AuInO2 [R-3m]
functional: r2SCAN
density of states N(E) averaged over approximately EF ± 0.4 eV: 0.104 states/eV per atom

tetragonal perovskite SrRuO3 [I4/mcm]
functional: PBE
density of states N(E) averaged over approximately EF ± 0.4 eV: 0.504 states/eV per atom
spin polarization near the Fermi level: -27.97 %
maximum local spin moment: 1.315 Bohr magnetons
measured: SrRuO3 (Pnma): ordered moment = 1.4 μB (for Ru, neutron powder diffraction)

Mg2AsH [P4/mmm], Se substituting for As, 1 in 8
functional: PBE+D4
density of states N(E) averaged over approximately EF ± 0.4 eV: 0.065 states/eV per atom

Fe3CoNi8 [Pmmm], point defect Au_Ni (site 2 of 5), dopant: Au, 6.25%
functional: PBE
density of states N(E) averaged over approximately EF ± 0.4 eV: 0.864 states/eV per atom
spin polarization near the Fermi level: -61.88 %
total spin moment per cell: 30.33 Bohr magnetons
maximum local spin moment: 2.920 Bohr magnetons

CoPd [P3m1], point defect Fe_Co (site 1 of 4), dopant: Fe, 25%
functional: PBEsol
density of states N(E) averaged over approximately EF ± 0.4 eV: 0.969 states/eV per atom
spin polarization near the Fermi level: -60.30 %
total spin moment per cell: 9.505 Bohr magnetons
maximum local spin moment: 2.826 Bohr magnetons

hP12-WB2, point defect C_B (site 2 of 3), dopant: C, 3.12%
functional: PBEsol
density of states N(E) averaged over approximately EF ± 0.4 eV: 0.294 states/eV per atom

IrPdGe [P4/nmm]
functional: r2SCAN
density of states N(E) averaged over approximately EF ± 0.4 eV: 0.633 states/eV per atom

Ti4IrNi3Si4 [Pm]
functional: AM05
density of states N(E) averaged over approximately EF ± 0.4 eV: 0.631 states/eV per atom

MoB2 [P63/mmc], C substituting for B (site 2 of 3), 3.12% C
functional: PBE
density of states N(E) averaged over approximately EF ± 0.4 eV: 0.315 states/eV per atom

Ta2NbN3 [P-6], point defect Hf_Nb, on 1 of 6 sublattice sites
functional: PBE
density of states N(E) averaged over approximately EF ± 0.4 eV: 0.102 states/eV per atom

TiHfCN [P4/mmm], point defect V_Ti×, (001) biaxial strain ε = -1% (indexed on the ordered crystal's axes), 32 atoms per cell
functional: PBEsol
density of states N(E) averaged over approximately EF ± 0.4 eV: 0.244 states/eV per atom

CsCl-type MgTl, point defect Sn_Tl, dopant: Sn, 12.5%
functional: PBEsol
density of states N(E) averaged over approximately EF ± 0.4 eV: 0.387 states/eV per atom

Ti2NbCN2 [Amm2], neutral Ti vacancy (site 1 of 4), 24-atom cell
functional: r2SCAN
density of states N(E) averaged over approximately EF ± 0.4 eV: 0.321 states/eV per atom

Ba10InAl10Bi [Pmm2], Y substituting for Ba (next to 6 Al, 7 Ba, 2 Bi and 1 In), 10% Y
functional: r²SCAN+rVV10
density of states N(E) averaged over approximately EF ± 0.4 eV: 0.470 states/eV per atom

Hf2CO [R-3m]
functional: PBEsol
density of states N(E) averaged over approximately EF ± 0.4 eV: 0.270 states/eV per atom

VTiCN [R3m], point defect Sn_Ti, dopant: Sn, 25%
functional: LAK
density of states N(E) averaged over approximately EF ± 0.4 eV: 0.460 states/eV per atom

VNbC2 [R-3m], point defect v_C×, 28-site supercell
functional: PBE
density of states N(E) averaged over approximately EF ± 0.4 eV: 0.478 states/eV per atom

Zr2CS MAX phase [P63/mmc], N substituting for C, 12.5% N
functional: r2SCAN
density of states N(E) averaged over approximately EF ± 0.4 eV: 0.269 states/eV per atom

TaWSe4 [P-6m2], point defect Sb_Se (next to 3 W), 1-in-16 doping, with +0.5% equibiaxial strain parallel to (0001)
functional: PBE+D3(BJ)
remark: doubtful
density of states N(E) averaged over approximately EF ± 0.4 eV: 0.454 states/eV per atom

MoVS4 [P-6m2], neutral H interstitial, 24-atom cell
functional: LDA
density of states N(E) averaged over approximately EF ± 0.4 eV: 0.278 states/eV per atom

Nb2Mo2Se3S3 [Pm]
functional: r2SCAN
density of states N(E) averaged over approximately EF ± 0.4 eV: 0.373 states/eV per atom
excess enthalpy over a mechanical mixture of P21/m NbMoSe3 and P21/m NbMoS3: 13.01 meV per atom

SnSi2Ge3 [P3m1], S substituting for Ge (next to 1 Ge and 3 Sn), 1 in 12
functional: AM05
density of states N(E) averaged over approximately EF ± 0.4 eV: 0.225 states/eV per atom

NiCu3 [Cmmm], point defect V_Cu× (next to 10 Cu and 2 Ni), 32-site supercell
functional: PBEsol
density of states N(E) averaged over approximately EF ± 0.4 eV: 0.573 states/eV per atom

Si4GeC3 [P-43m], point defect H_C, dopant: H, 16.7%
functional: PW91
density of states N(E) averaged over approximately EF ± 0.4 eV: 0.123 states/eV per atom